DFT results

formula & symmetry & system & experiment & functional & remark & result \\
\hline
L10 FeNi & P4/mmm & - & volume 11.49 Å³/atom (diffraction) & r²SCAN & - & volume per atom 11.1 Å^3/atom \\
Ca3Lu2Ge5 & Cmcm & (010) facet & - & r²SCAN & - & surface energy σ 0.51 J m⁻² \\
BaIrAl4Si2 & P4/mmm & - & - & r²SCAN & - & modulus of rigidity (G) 57 GPa; elastic modulus (E) 143 GPa \\
Sc2Ta2W3Re2 & P-3m1 & - & - & r2SCAN+rVV10 & - & ρ_calc 14.35 g/cm3; energy relative to competing phases 156 meV per atom; cohesion energy 7.44 eV atom⁻¹; total density of states (TDOS) at EF 0.57 per eV per atom \\
Hf2GaGe & Pmma & (001) facet & - & r²SCAN & - & surface energy σ 1.18 J m⁻² \\
Pm8Al3N6 & P2/m & neutral Al vacancy & - & r²SCAN & 4f moments left out & vacancy-induced change in total magnetic moment 0.00 μB \\
Zr2TiGe6 & Cmcm & - & - & r²SCAN & - & bulk modulus B 116 GPa \\
Tl4WO5 & I4 & - & - & r²SCAN & - & ρ_calc 9.85 g/cm3; cohesion energy 4.49 eV atom⁻¹ \\
CaRhSi & P4/nmm & (001) facet & - & r²SCAN & - & surface energy σ 0.51 J m⁻² \\
BaLa3SbTe3 & P4/mmm & - & - & r²SCAN & - & bulk modulus B 48 GPa \\
hexagonal PtPb & - & - & - & LDA & - & net magnetization 0.00 μB per atom \\
W(N3)6 & P-3 & - & - & HSE06+D3 & - & calculated electronic band gap 2.83 eV \\
NaCa5Cr4Si5O20(AsO4) & I-4c2 & neutral O vacancy & - & r2SCAN+U & - & vacancy-induced change in total magnetic moment 0.00 μB \\
NiCoCrNbO6 & R-3 & - & - & r2SCAN+rVV10 & - & ρ_calc 5.80 g/cm3; energy relative to competing phases 49 meV per atom; cohesion energy 5.87 eV atom⁻¹ \\
WMoS4 & Pnma & - & - & r2SCAN+rVV10 & - & formation energy from the elements -0.96 eV atom⁻¹ \\
Ni3Ga4Si3 & Im-3m & - & - & r²SCAN & - & formation energy from the elements -0.11 eV atom⁻¹ \\